Compound & Symmetry & Method & Remark & Result & experimental value \\
\hline
monoclinic K2IrO4 & C2/m, no. 12 & HSE & doubtful: it includes the strain energy of another functional's geometry & E_form -1.06 eV atom⁻¹ & - \\
orthorhombic MoIr2Co & Ama2, no. 40 & r²SCAN & - & lattice parameter a 4.300 Å; b-axis length 9.349 Å; length of lattice vector c 5.363 Å; ρ 16.61 g/cc; mean nearest-neighbour distance 2.608 Å; mean interatomic distance between molybdenum and its 12 nearest neighbouring atoms 2.676 Å & - \\
Bi3Te2S & P-3m1 & B3PW91 & doubtful & calculated widest band gap in the vicinity of the Fermi level 0.232 eV; calculated HOMO-LUMO gap 0.232 eV & - \\
orthorhombic Cu2SnS3 (dicopper tin trisulfide) & Cmc21, no. 36 & r²SCAN & - & atomic volume 20.0 Å3/atom & Cu2SnS3 (Cc): volume = 20.11 Å³/atom (diffraction) \\